Q: What does GGA-PBEsol give for WV2C2 in R-3m?
A: The mean atomic volume is 10.5 A^3/atom.

Task: estimate the r²SCAN+SOC result for ordered HgSi₀.₂₅Ge₀.₇₅ in R3m.
Answer: mean atomic volume 26.1 A^3/atom

Task: estimate the MACE-MPA-0 (machine-learned potential) result for AuGeTe4 in C2/m.
Answer: mean atomic volume 28.2 A^3/atom

Q: What does HSE06 give for δ′-niobium nitride (ε_[11̄00] = -1.5%, uniaxial)?
A: The mean atomic volume is 10.4 A^3/atom.
In experiments on unstrained NbN (P63/mmc), the volume is 10.55 Å³/atom (diffraction).

Task: estimate the HISS result for HfMoGe in Pnma (ε_[010] = +0.5%, uniaxial).
Answer: mean atomic volume 16.9 A^3/atom

Q: What does r²SCAN give for LaPt₃Al₂ in P6/mmm?
A: The mean atomic volume is 18.2 A^3/atom.

Q: What does LDA give for Ta₃Ga in Pm3̄n?
A: The mean atomic volume is 16.4 A^3/atom.

Q: What does vdW-DF3-opt1 give for YScIn₂N₄ in P4mm (-2% (001) biaxial strain)?
A: The mean atomic volume is 12.5 A^3/atom.

Task: estimate the PET-OMat-S (machine-learned potential) result for LaAuSb₂ in P4/nmm.
Answer: mean atomic volume 26.5 A^3/atom
Experimentally, LaAuSb2 (P4/nmm) has a volume of 25.66 Å³/atom (diffraction).

Task: estimate the OFR2 result for Sr3Hf2TiPt6 in Cmmm.
Answer: mean atomic volume 20.5 A^3/atom

Q: What does HSE06 give for Ti₂BiAs₃ in Fmm2?
A: The mean atomic volume is 18.4 A^3/atom.

Q: What does r²SCAN+D4 give for MgIn2SeS3 in P1?
A: The mean atomic volume is 25.9 A^3/atom.

Task: estimate the r²SCAN result for GaAlNAs in Pmn2₁.
Answer: mean atomic volume 16.2 A^3/atom

Q: What does r²SCAN give for ZrPtCu₂ in P4/mmm?
A: The mean atomic volume is 15.3 A^3/atom.

Q: What does GGA-PBEsol give for NbNi₃ in Pm3̄m?
A: The mean atomic volume is 12.0 A^3/atom.
In the lab, NbNi3 (Pmmn) shows a volume of 12.32 Å³/atom (diffraction).

Task: estimate the rVV10 result for TiBr₂ (titanium dibromide) in R3m.
Answer: mean atomic volume 23.3 A^3/atom

Q: What does GGA-PBEsol give for Ba₂InO₃F in P4/nmm?
A: The mean atomic volume is 17.0 A^3/atom.

Q: What does r²SCAN give for NaAgLiSb in P63mc (+1% biaxial strain in the (0001) plane)?
A: The mean atomic volume is 22.4 A^3/atom.

Q: What does HSE06 give for ordered Sn₀.₂₅Si₀.₇₅ in Cm (+3% (001) biaxial strain)?
A: The mean atomic volume is 24.3 A^3/atom.

Q: What does r²SCAN+SOC give for Lu₃N₂ in P3̄m1?
A: The mean atomic volume is 16.3 A^3/atom.

Q: What does r²SCAN give for PdIn in Pm3̄m (-1% (111) biaxial strain)?
A: The mean atomic volume is 17.3 A^3/atom.

Q: What does r²SCAN+SOC give for ordered Sn₀.₅Ge₀.₅ in P3̄m1 (at 2 GPa)?
A: The mean atomic volume is 28.0 A^3/atom.

Task: estimate the r²SCAN result for Ta₄Cu₂Ni in Cmmm.
Answer: mean atomic volume 14.9 A^3/atom

Task: estimate the HSE06 result for La₂ZnTiO₆ (lanthanum zinc titanate) in R3̄.
Answer: mean atomic volume 12.2 A^3/atom
When La2ZnTiO6 (P21/c) is measured, the volume is 12.33 Å³/atom (diffraction).